Computed values

- SnSi2 (P2/m), neutral Sn interstitial, 24-atom cell: r2SCAN+rVV10 calculated occupied-unoccupied gap 0.000 eV
- calcium thiosilicate (Ca2SiS4) (Fddd), Ag incorporated on the Ca sublattice (Ag(Ca)), sublattice concentration 1/8: MS0 total spin magnetic moment of the cell 0.999 Bohr magnetons, highest spin moment of any atom 0.252 Bohr magnetons
- Mg3Zn8Ga (Cm), neutral vacancy on the Zn sublattice (V(Zn)) (site 4 of 6), calculated in a cell of 36 atoms: HSE06 DOS near E_F (about ±0.4 eV) 0.257 states/eV per atom
- Zr2Ta2MoC5 (Imm2), (010) surface, film thickness 6.8 Å: HISS DOS near E_F (about ±0.2 eV) 0.221 states/eV per atom
- RhZnSb (F-43m), neutral Rh vacancy, 24-atom cell: HISS DOS near E_F (about ±0.4 eV) 0.429 states/eV per atom
- V12NiSi3 (Pmmm), neutral Si antisite on the vanadium site (Si(V)) (site 1 of 5), vs. pure elements, 32 atoms/cell: LDA (remark: doubtful: it includes the strain energy of another functional's geometry) formation energy E_f -0.75 eV
- MnCr2SnO6 (R3), Ni substituting for Cr (site 2 of 2), 1 in 8: WC total spin magnetic moment of the cell 4 Bohr magnetons, highest spin moment of any atom 4.307 Bohr magnetons
- α-V2O5 (Pmmn): r²SCAN unit-cell edge length a 3.550 Å, b-axis lattice constant 11.59 Å; vs experiment: a = 3.545, b = 11.498, c = 4.345 Å (diffraction, on the paper's own axes)